- B2 IrAl in Pm-3m: r²SCAN (remark: without LO-TO splitting) highest zone-center phonon frequency 297 cm-1
- ordered Sn0.5Ge0.5Sb2Te4, two-dimensional structure, +4% biaxial strain in its plane: MACE-MPA-0 (machine-learned potential) energy relative to the unstrained cell 18.09 meV/atom, mean in-plane stress, positive in tension 2.876 N/m
- cubic K2TeCl6 in Fm-3m: LDA bulk modulus 24 GPa
- trigonal ordered Cd0.25Mg0.75O in P3m1, +5.4% shear strain between [0001] and [11-20]: r²SCAN calculated smallest direct gap 1.594 eV
- rhombohedral TiSi4C5 in R3m, -2% biaxial strain in the (0001) plane: GFN1-xTB (tight binding) volume 11.0 Å³/atom
- simple cubic Ge: LDA (remark: doubtful) density of states within about 0.2 eV of the Fermi level 0.452 states/eV per atom, mean Fermi velocity 14.41 10⁵ m/s
- hexagonal TiSi2C3 in P63mc: GGA-PBEsol bulk modulus 199 GPa
- ReO3-type WO3, +1.6% uniaxial strain along [001], other dimensions held: LDA (remark: doubtful) lowest optical phonon at the zone centre (negative if imaginary) -319.0 cm⁻¹
- monoclinic intermetallic Au3Fe in C2/m: SevenNet-0 (machine-learned potential) (remark: doubtful: it relaxed to a cell whose proportions differ from the given one's by over 8%) volume 16.7 Å³/atom
- TiNiSi2 in P4/mmm, +2% biaxial strain in the (001) plane: PET-OMat-S (machine-learned potential) volume 13.1 Å³/atom
- ZnCl2 (zinc chloride), two-dimensional structure, -1% biaxial strain in its plane: PBE+D3(BJ) calculated band gap 4.71 eV
- rhombohedral In2Ga3N3As2 in R3m: rev-vdW-DF2 density of states within about 0.2 eV of the Fermi level 0.192 states/eV per atom
- L12-ordered Fe3Pt: GGA-PBE net magnetic moment 2.14 μB/atom; vs observed: saturation moment per atom = 2.2 μB (Cu3Au (L1_2) type, ordered, extrapolated to 0 K, magnetization)
- orthorhombic intermetallic MoPtNiAl3 in Amm2: SCAN (remark: doubtful: it includes the strain energy of another functional's geometry) formation energy -0.72 eV/atom
- monoclinic LuScTaNbO8 in P2, +4.5% biaxial strain in the (010) plane, other dimensions held: SevenNet-l3i5+D3(BJ) (machine-learned potential) energy relative to the unstrained cell 57.52 meV/atom, mean in-plane stress, positive in tension 15.57 GPa
- orthorhombic BaSnHf2O6 (barium tin hafnium oxide) in Pmm2, +1.6% biaxial strain in the (001) plane: r²SCAN longest distance from O to its first shell of neighbours 2.128 Å, strain normal to the (001) plane -1.057 %
- hexagonal Zr3Ti2Ge3 (zirconium titanium germanide) in P63/mcm: PET-OMat-S (machine-learned potential) shear modulus (Hill average) 72.53 GPa, Young's modulus (Hill average) 181.7 GPa, elastic constant C11 242.1 GPa, elastic constant C12 112.1 GPa, elastic constant C13 42.15 GPa, elastic constant C33 232.6 GPa
- InAlSb2 in R3m, +0.75% biaxial strain in the (0001) plane: GGA-PBEsol lattice constant a 4.518 Å, lattice constant c 21.87 Å, density 4.965 g/cm³, mean distance to the nearest neighbour 2.713 Å, shortest distance from In to its first shell of neighbours 2.794 Å, longest distance from In to its first shell of neighbours 2.823 Å
- trigonal Ge2SbScTe5 in P3m1, on the lattice of Ge2SbAlTe5: rVV10 (remark: doubtful) mean electron effective mass 0.53 m_e
- trigonal TiSi3O8 in P3m1: r²SCAN density 1.935 g/cm³, mean distance to the nearest neighbour 1.623 Å, lattice constant a 5.364 Å, lattice constant c 8.956 Å, mean distance from the Ti site to its 4 nearest neighbours 1.782 Å
- Ge9Si2C5 in Pm, at 4 GPa: GGA-PBEsol density of states within about 0.4 eV of the Fermi level 0.255 states/eV per atom
- wurtzite ZnSe, +1.5% biaxial strain in the (0001) plane: GW (G0W0@PBEsol) calculated band gap 2.28 eV; vs observed: unstrained ZnSe (wurtzite, P63mc): band gap = 2.8 eV (300 K, direct)
- ScGaAl2O6 in R3: SevenNet-0 (machine-learned potential) bulk modulus 198 GPa
- trigonal ScInAlN3 (scandium indium aluminum nitride) in P3m1, -0.5% biaxial strain in the (0001) plane: WC volume 10.6 Å³/atom
- trigonal intermetallic Au2AgSn2 in P3m1: r²SCAN volume 22.3 Å³/atom
- rhombohedral Ga4Cl7 (gallium chloride) in R-3m: LDA (remark: doubtful: it includes the strain energy of another functional's geometry) formation energy -1.05 eV/atom
- monoclinic AgFeO2 (silver iron oxide) in C2/m: GGA-PBEsol volume 11.1 Å³/atom; vs observed: AgFeO2 (R-3m): volume = 12.39 Å³/atom (diffraction)
- SnSiO3 in Cm: GGA-PBEsol density 4.875 g/cm³, mean distance to the nearest neighbour 1.799 Å, lattice constant a 13.88 Å, lattice constant b 2.785 Å, lattice constant c 6.866 Å, β of the conventional cell 90.90 °
- orthorhombic Pt3NiSi4 (platinum nickel silicide) in Cmc21, -2% biaxial strain in the (001) plane: GGA-PBEsol lattice constant a 6.912 Å, lattice constant b 11.51 Å, lattice constant c 5.582 Å, density 11.31 g/cm³, mean distance to the nearest neighbour 2.349 Å, shortest distance from Ni to its first shell of neighbours 2.319 Å
- rock-salt VC in Fm-3m: LDA density of states within about 0.2 eV of the Fermi level 0.533 states/eV per atom, mean Fermi velocity 4.869 10⁵ m/s
- CsCl-type CoSi in Pm-3m: r²SCAN volume 10.5 Å³/atom
- tetragonal ordered Nb0.5Ta0.5W in P4mm: GGA-PBEsol volume 16.5 Å³/atom